DFT results

Task: estimate the WC result for Bi₂TaNb₃Ge₄Sb₂ in I4mm, No. 107.
Answer: volume 19.7 Å³/atom

Task: estimate the DFT-PBE result for PbSn2O3 in P21/m.
Answer: volume 20.6 Å³/atom

Q: What does HSEsol give for ScYAl2O6 in P-3m1?
A: The computed band gap is 5.56 eV.

Task: estimate the DFT-PBEsol result for RuPdNi₂Ge₄ in Pm, No. 6 (-1.5% biaxial strain in the (001) plane).
Answer: longest distance from Ni to its first shell of neighbours 2.619 Å and strain normal to the (001) plane 1.672 %

Measurements on unstrained LiTaO3 (R3c) find a smallest direct gap of 4.9 eV (298 K).
Q: What does DFT-PBEsol give for ilmenite-type lithium metatantalate (+1.8% shear strain between [11-20] and [0001])?
A: The computed smallest direct gap is 4.432 eV.

Task: estimate the DFT-PBEsol result for LaZn2 in P6/mmm (+1.5% shear strain between [1-100] and [0001]).
Answer: lowest optical phonon at the zone centre (negative if imaginary) 119.4 cm⁻¹

Q: What does vdW-DF-C09 give for NiFe₂ in Fm3̄m, No. 225?
A: The net moment is 2.12 μB/atom.

In the lab, SiO2 (amorphous) shows an electron mass of 0.5 m_e (film, tunnelling effective mass, thermally grown thin oxide, Fowler-Nordheim tunnelling).
Q: What does DFT (LDA) give for β-quartz silicon(IV) oxide (-2.4% biaxial strain in the (0001) plane)?
A: The mean electron mass is 0.73 m_e.

Task: estimate the Stillinger-Weber (force field) result for a freestanding sheet of WSSe (+3.2% biaxial strain in its plane).
Answer: energy relative to the unstrained cell 26.94 meV/atom and mean in-plane stress, positive in tension 4.228 N/m

Task: estimate the PBE+U result for Na₃Tl₃FeO₄ in P6₃mc, No. 186.
Answer: lattice constant a 8.961 Å and lattice constant c 5.865 Å

Task: estimate the PBE+D3(BJ) result for Hf2SSe2Te in Cm (+2.4% uniaxial strain along [001]).
Answer: longest distance from S to its first shell of neighbours 2.571 Å and mean transverse strain -0.451 %

Task: estimate the DFT (LDA) result for a freestanding sheet of WS₂ (tungsten(IV) sulfide).
Answer: computed smallest direct gap 1.987 eV

Q: What does MACE-MPA-0 (machine-learned potential) give for NbHf₂C₂N in P3m1, No. 156?
A: The lowest optical phonon at the zone centre (negative if imaginary) is 96.27 cm⁻¹.

In the lab, ScBiO3 (C2) shows a volume of 13.73 Å³/atom (diffraction).
Task: estimate the DFT-PBEsol result for ScBiO3 in R3c.
Answer: volume 13.5 Å³/atom

Q: What does hybrid DFT (HSE06) give for CdHgSeTe in P3m1, No. 156?
A: The computed smallest direct gap is 0.344 eV.

In experiments on unstrained SiC (alpha, wurtzite, P63mc), the hole mass is 1 m_e (300 K).
Task: estimate the GFN1-xTB (tight binding) result for 27R-carborundum in R3m, No. 160 (-2.4% uniaxial strain along [1-100], other dimensions held).
Answer: hole mass (harmonic mean over directions) 1.052 m_e

Q: What does PBEsol+D3(BJ) give for NaBrF2 in R-3m (on the lattice of NaIF2)?
A: The computed smallest direct gap is 3.018 eV.

Task: estimate the DFT-PBE result for MoReS₄ in P6̄m2, No. 187.
Answer: net moment 0.08 μB/atom

Q: What does PBE+D3(BJ) give for HfSn3S2Se6 in P3m1?
A: The energy of formation is -0.66 eV/atom.

Q: What does DFT-PBE give for GeSiC2 in I-42d?
A: The bulk modulus is 192 GPa.

Q: What does vdW-DF-cx give for HfSi₂O₆ in C222, No. 21 (remark: doubtful)?
A: The hole mass (harmonic mean over directions) is 1.918 m_e.

Q: What does DFT-PBE give for SnSi7C8 in R3m (-1% uniaxial strain along [0001])?
A: The energy relative to the unstrained cell is 1.735 meV/atom and the uniaxial stress, positive in tension is -4.915 GPa.

Q: What does DFT (LDA) give for MnCoPdNi in Pmm2?
A: The density of states within about 0.2 eV of the Fermi level is 1.192 states/eV per atom, the mean Fermi velocity is 2.046 10⁵ m/s, the spin polarisation near the Fermi level is -16.41 % and the largest spin moment on one atom is 2.992 μB.

Experiment gives CuAlO2 (rhombohedral delafossite, R-3m) a highest zone-centre phonon of 767.2 cm⁻¹ (Raman spectroscopy).
Q: What does MACE-MPA-0 (machine-learned potential) give for CuAlO2 in P3m1 (remark: without LO-TO splitting)?
A: The top optical phonon is 786 cm-1.